compound & symmetry & case & method & remark & result & experimental value \\
\hline
Rh$_{8}$Au & I4/mmm, No. 139 & fixed Rh$_{8}$Ni cell & r²SCAN & - & density of states within about 0.2 eV of the Fermi level 1.377 states/eV per atom & - \\
C$_{13}$H$_{11}$Br$_{2}$N$_{2}$Sb & Cm, No. 8 & (001) in-plane biaxial strain of +2% & HSE06 & doubtful & mean electron mass 3.30 m_e & - \\
beta-cristobalite silica & I-42d, No. 122 & (100) in-plane biaxial strain of +1.2% & PET-MAD-S 1.6 (machine-learned potential) & - & volume 15.3 Å³/atom & unstrained SiO2 (P3221): volume = 12.58 Å³/atom (298 K, diffraction) \\
TiSiP & P4/nmm & - & PBEsol & - & energy of formation -0.78 eV/atom & - \\